Simulation summary

Ge2Ga2S5 (space group P-3m1) / DFT-LDA (remark: without LO-TO splitting) / highest optical phonon frequency at Γ 324 cm-1
KCu3VS4 (space group P-43m) / MACE-MPA-0 (machine-learned potential) (remark: without LO-TO splitting) / highest optical phonon frequency at Γ 440 cm-1
InGaAs2 (space group P3m1) / DFT (PBEsol) (remark: without LO-TO splitting) / highest optical phonon frequency at Γ 253 cm-1
GeSi9 (space group I-4) / GFN1-xTB (tight binding) (remark: without LO-TO splitting) / highest optical phonon frequency at Γ 441 cm-1
WSe2, nanosheet / DFT (PBEsol) (remark: without LO-TO splitting) / highest optical phonon frequency at Γ 309 cm-1
Tl2ClI (space group R-3m), lattice parameters set to K2ClI values / MACE-MPA-0 (machine-learned potential) (remark: without LO-TO splitting) / highest optical phonon frequency at Γ 114 cm-1
K2ClBr (space group R-3m), -2% biaxial strain in the (0001) plane / DFT (PBEsol) (remark: without LO-TO splitting) / highest optical phonon frequency at Γ 150 cm-1
ScAlN2 (space group R3m) / PET-OMat-S (machine-learned potential) (remark: without LO-TO splitting) / highest optical phonon frequency at Γ 679 cm-1
lime (CaO), +3% biaxial strain parallel to (001) / r2SCAN+D3(BJ)-ATM (remark: without LO-TO splitting) / highest optical phonon frequency at Γ 331 cm-1 [experiment: unstrained CaO (Fm-3m): highest zone-centre phonon 311 cm⁻¹]
HfZrN2 (space group P-6m2), -3.6% biaxial strain in the (0001) plane / DFT (PBE) (remark: without LO-TO splitting) / highest optical phonon frequency at Γ 634 cm-1
ScY2AlO6 (space group R3), lattice parameters set to ScIn2AlO6 values / DFT (PBEsol) (remark: without LO-TO splitting) / highest optical phonon frequency at Γ 703 cm-1
Mg2PdAg (space group P4/mmm), +3.6% biaxial strain parallel to (110) / DFT (PBE) (remark: without LO-TO splitting) / highest optical phonon frequency at Γ 251 cm-1